Crystal  Space group  System  Functional  Remark  Result  lab value
orthorhombic Cd8SSeTe6  #25  +1% biaxial strain in the (100) plane, other dimensions held  HSE06@PBE  -  calculated minimum vertical band gap 1.058 eV  -
trigonal GeSi2C2Sn  #156  -  revPBE  -  calculated electronic band gap 0.0 eV  -
cubic CoFe7  #229  -  SevenNet-l3i5 (machine-learned potential)  -  volume 12 Å³/atom  -
tetragonal SnTiS4  #82  -  HSE03  -  calculated electronic band gap 1.6 eV  -
rhombohedral HgPSe2  #166  -  PET-OMat-S (machine-learned potential)  without LO-TO splitting  highest optical phonon frequency at Γ 266 cm^-1  -
beta-BiI  C2/m  +1.5% biaxial strain in the (001) plane  PBE+D3(BJ)  -  unit-cell edge length a 14.77 Å; lattice constant b 4.437 Å; cell length c 10.46 Å; mass per unit volume 6.940 g/cm^3; average nearest-neighbor distance ⟨dNN⟩ 3.098 Å; minimum first-shell distance around Bi 3.054 Å  BiI (beta, monoclinic base-centred, C2/m): a = 14.353, b = 4.423, c = 10.476 Å (single crystal, 296 K, single-crystal X-ray diffraction, on the paper's own axes)
CsCl-type CoTi  -  -  PBE  -  volume 13 Å³/atom  -
cubic PbAu3  #225  -  LDA  -  mean density of states in a window of roughly ±0.2 eV centred on EF 0.271 states/eV per atom; mean magnitude of the group velocity on the Fermi surface 10.01 10⁵ m/s  -